Computed values

## cubic perovskite PbHfO$_3$, 2 GPa
GGA-PBEsol results
calculated minimum direct band gap: 2.382 eV
experimental value: PbHfO3 (perovskite, Pbam) at ambient pressure: band gap = 3.4 eV (optical measurement)

## cubic SrF$_2$, (110) biaxial strain, ε = +0.5%
PBE+SOC results
calculated minimum direct band gap: 7.092 eV

## GaAl3N4 (P3m1), +1.6% uniaxial strain along [0001]
GGA-PBEsol results
calculated minimum direct band gap: 3.044 eV
experimental value: GaAl3N4 (alloy, P63mc): band gap = 5.2 eV (film, doped, 295 K, photoluminescence)

## SrCaTi2O6 (Imm2)
rSCAN results
calculated minimum direct band gap: 2.659 eV

## CuPt-type In$_{0.5}$Ga$_{0.5}$As, +4.5% biaxial (0001) strain at constant perpendicular cell length
PBE+D3(BJ) results
remark: doubtful: the gap is so narrow that the bands may be crossed or inverted
calculated minimum direct band gap: 0.123 eV
experimental value: In0.5Ga0.5As (alloy, F-43m): band gap = 0.72 eV (polycrystal, 300 K, direct, n = 5e16 to 2.5e18 cm-3, photoconductivity)

## Cd5S4Te (R3m)
HSE results
calculated minimum direct band gap: 0.626 eV
experimental value: CdS0.8Te0.2 (alloy, wurtzite, P63mc): optical gap = 2.0 eV (film, direct allowed transition, optical transmission)

## In3P2As (Cm), Cm order with 44% unlike pairs
HSE06@PBE results
calculated minimum direct band gap: 0.890 eV

## ordered Cd$_{0.5}$Zn$_{0.5}$Te (#160)
PBE0 results
calculated minimum direct band gap: 2.411 eV

## alpha-Ga2O3 (R-3c)
r²SCAN results
calculated minimum direct band gap: 3.652 eV
experimental value: smallest direct gap = 5.32 eV (corundum)

## ordered Sn$_{0.25}$Si$_{0.75}$ (#115)
HSE06@PBE results
calculated minimum direct band gap: 1.034 eV

## lead tin fluoride (PbSnF$_4$) (#20), +2% biaxial (010) strain at constant perpendicular cell length
HSE06@PBE results
calculated minimum direct band gap: 4.221 eV
experimental value: unstrained PbSnF4 (fluorite, Fm-3m): band gap = 3.5 eV (quenched to room temperature)

## antifluorite K$_2$PtBr$_6$
GW (G₀W₀@PBEsol) results
calculated minimum direct band gap: 2.902 eV

## NaBiSSe (#109)
HSE06@PBE results
calculated minimum direct band gap: 1.188 eV

## tetragonal PbTiO$_3$, uniaxial strain ∥ [110]: +4.5%, transverse dimensions constant
GW (G₀W₀@LDA) results
calculated minimum direct band gap: 3.565 eV

## zincblende InP (#216), -2% strain applied along the [110] axis
HSE results
calculated minimum direct band gap: 1.171 eV
experimental value: unstrained InP (sphalerite, F-43m): band gap = 1.35 eV (at Γ)

## La3ScO6 (R-3)
GGA-PBE results
calculated minimum direct band gap: 4.034 eV